Computed values

compound; space group; case; expt.; functional; remark; result
Zr₃Sc₃Ru₂Pt₄; No. 139; -; -; MACE-MPA-0 (machine-learned potential); -; bulk modulus K 151 GPa
ordered Cs₁.₅Li₁.₅Bi; No. 166; -; -; DD-r2SCANH; -; calculated band gap 1.70 eV
chalcopyrite CuGaSe2; I-42d; +1% biaxial strain in the (100) plane; unstrained CuGaSe2 (I-42d): volume 21.76 Å³/atom (293 K, diffraction); PET-OMat-S (machine-learned potential); -; atomic volume 22.8 Å^3/atom
BSe (boron monoselenide); No. 166; (0001) in-plane biaxial strain of +1.6%; -; r2SCAN+D3(BJ); doubtful: two programs disagree under rev-vdW-DF2; c-axis κ_lat at 300 K 3.249 W/m-K
Mg₂ZnCd₂O₅; No. 44; -; -; MS-PBEl; -; "hole effective mass (harmonic mean over directions) 1.265 m_0; mixing enthalpy with respect to Imm2 Mg₂Zn₃O₅ and Imm2 Mg₂Cd₃O₅ 0.710 meV atom⁻¹"
Ta₂VFeCo₂; No. 12; -; -; r2SCAN-L; doubtful: it includes the strain energy of another functional's geometry; heat of formation -0.20 eV/atom
HgB2C8P8; P-3m1; -; -; HSE06+D3(BJ); -; atomic volume 23.4 Å^3/atom
In4AlN5; I-4m2; -; -; DFT (LDA); doubtful: it includes the strain energy of another functional's geometry; heat of formation -0.45 eV/atom